DFT results

At the r²SCAN+D3(BJ) level, vulcanite copper monotelluride shows a formation enthalpy of -0.1 eV/atom. Experiment gives it a formation enthalpy of -23.5 kJ/mol, or -0.122 eV per atom (give or take 0.016, at 298 K, from the electromotive force of cells). According to HSE06@PBE, GaAlO3 (R-3) has a calculated E_g of 5.5 eV. When GaAlO3 (alloy, R-3c) is measured, the band gap is 6.45 eV (film, XPS energy-loss onset). At the DFT-PBEsol level, 4H diamond (C) (P63/mmc) (+1.6% uniaxial strain along [0001]) (remark: without LO-TO splitting) shows a highest-frequency Γ mode without LO–TO splitting of 1304 cm-1. Experiment gives unstrained C (diamond, Fd-3m) a highest zone-centre phonon of 1332 cm⁻¹ (single crystal, T2g, Raman). At the PBE+U level, Co5CdO8 (F-43m) shows a calculated band gap on the k-point mesh, which may exceed the true gap (0 if below 0.1 eV) of 1.88 eV. At the SevenNet-0 (machine-learned potential) level, YCu3Se3 (R-3) shows an atomic volume of 20 Å3/atom. At the RPBE+D3 level, Mg2CdPAs (P3m1) (+2.4% equibiaxial strain in (0001), other strain components zero) shows a calculated E_g of 0.4 eV. According to DFT-PBEsol, MnFeNi2 (Pmmm) (under biaxial strain of +2.4% in the (001) plane) (remark: not the ground state) has a lattice parameter a of 2.500 Å, a cell length b of 3.635 Å, a c lattice constant of 4.858 Å, a theoretical density of 8.582 g/cm^3, an average distance from each atom to its closest neighbor of 2.426 Å and a shortest Fe nearest-neighbour distance of 2.429 Å. At the vdW-DF2 level, MgCd4ZnS6 (P3m1) (+2.4% biaxial strain in the (10-10) plane) shows a hole eff. mass (directional harmonic avg.) of 0.474 m_0.